Computed values

formula; symmetry; system; functional; remark; result; lab value
CsNaP2Zn2; P4mm; -; vdW-DF2; -; volume 26 Å^3/atom; -
Pb3O4 (trilead tetraoxide); Pbam; +0.5% (001) biaxial strain; r2SCAN; -; "hole conductivity effective mass (directional harmonic mean) 0.565 m_0; ΔE vs. the undeformed cell 0.215 meV per atom; mean in-plane stress (negative in compression) 0.394 GPa"; -
epsilon-iron monosilicide; P213; -4.5% (110) biaxial strain; PBEsol; -; "ΔE vs. the undeformed cell 76.92 meV per atom; mean in-plane stress (negative in compression) -27.10 GPa"; -
SrFeCr2O8; P-3m1; -1% uniaxial strain along [11-20]; r2SCAN; -; volume 14 Å^3/atom; -
CuS2C2O6H6; P-1; -; rev-vdW-DF2; doubtful; hole conductivity effective mass (directional harmonic mean) 2.657 m_0; -
NpTe (neptunium monotelluride); Fm-3m; -; PET-OMat-S (machine-learned potential); -; "Hill-averaged shear modulus GH 15.65 GPa; VRH Young's modulus 43.15 GPa; C11 151.9 GPa; C12 12.88 GPa; C44 1.56 GPa; Poisson's ratio (Voigt–Reuss–Hill average) 0.379"; -
γ-manganous sulfide; -; spin spiral, turn angle 90°; BLYP; -; "highest spin magnetic moment among all atomic sites 4.555 μ_B; energy relative to the solution from a ferromagnetic initial guess -96.70 meV per Mn atom"; MnS (wurtzite, P63mc): ordered moment = 5 μB (for Mn)
MgO2Zn; Cm; +0.8% (001) biaxial strain; r2SCAN; -; CBM effective mass 0.29 m_0; -
V2Ru3; I4/mmm; -; MACE-MPA-0 (machine-learned potential); -; formation energy per atom -0.2 eV per atom; -
AlFe2Hf; Fm-3m; +2% uniaxial deformation along [110]; rVV10; -; "density of states within about 0.2 eV of the Fermi energy 1.086 states/eV per atom; average vF 1.932 10⁵ m/s; spin polarisation in the vicinity of the Fermi level -75.00 %; highest spin magnetic moment among all atomic sites 0.523 μ_B; ΔE vs. the undeformed cell 3.952 meV per atom; σ_uniaxial (tensile > 0) 4.628 GPa"; -
RuCu2O2F4; C2/m; -; r2SCAN; -; "threshold energy for strong absorption (10 per micrometer) 0.864 eV; R(589 nm) 77.85 %; index of refraction at 589 nm 0.349; k at 589 nm 2.116; index of refraction at 193 nm 1.632; k at 193 nm 0.368"; -
TiMnFePt; F-43m; +1.5% biaxial strain in the (001) plane; r2SCAN; doubtful; net spin moment 1.3 μB/atom; -
Zn2OCl2; Fddd; -; r2SCAN; -; CBM effective mass 0.32 m_0; -
half-Heusler AuDyPb; -; -; MACE-MPA-0 (machine-learned potential); -; volume 27 Å^3/atom; volume = 25.38 Å³/atom (diffraction)
Pd7Li3; C2/m; -; LDA; doubtful: it includes the strain energy of another functional's geometry; formation energy per atom -0.3 eV per atom; -
CaCs2S4Zn2; C2/m; -1% uniaxial deformation along [010]; HSE06; -; "longest Zn–neighbour distance in the first coordination sphere 2.447 Å; avg. transverse strain εT 0.224 %"; -
L10 AuCu; P4/mmm; +1.6% uniaxial strain along [110]; rev-vdW-DF2; doubtful; average vF 9.228 10⁵ m/s; -
Hg2S3Se3Zn4; P3m1; -; r2SCAN; -; hole conductivity effective mass (directional harmonic mean) 0.301 m_0; -
Mo3S2Se4; Cm; +0.75% (001) biaxial strain; PET-OMat-S+D3(BJ) (machine-learned potential); -; "ΔE vs. the undeformed cell 0.818 meV per atom; mean in-plane stress (negative in compression) 0.898 GPa"; -
FeGaI6; Cm; at 0.5 gigapascals; HSE06+D3; -; computed bandgap 2.0 eV; -
Cl5Fr4IK2; P-3m1; -; SCAN+rVV10; -; CBM effective mass 0.42 m_0; -
K2NiO4Pb; P2/m; ferromagnetic; r2SCAN; -; formation energy per atom -1.3 eV per atom; -
C5FeSe5; C2/c; -; r2SCAN; -; CBM effective mass 2.93 m_0; -
InN2SiTi4; P-6m2; -; PET-MAD-S 1.6 (machine-learned potential); -; "Hill-averaged shear modulus GH 99.31 GPa; VRH Young's modulus 243.2 GPa; C11 258.4 GPa; C12 80.52 GPa; C13 95.31 GPa; C33 266.9 GPa"; -